| Compound | Symmetry | Theory | Remark | Result | experimental value |
|---|---|---|---|---|---|
| tetragonal CsPb2Br5 | I4/mcm | HSE06 | - | calculated electronic band gap 3.87 eV | optical gap 3.26 eV (tetragonal, powder, UV-visible absorption spectroscopy) |
| HF with added CF₃CO₂H (20000 Pa, 120 °C) | - | B3LYP-D3(BJ) | the pressure is the additive's, beside 1,000 Pa of HF | energy of the helper-mediated transition state (TS) on nitride -0.46 eV; additive-assisted transition-state energy on oxide 0.26 eV | - |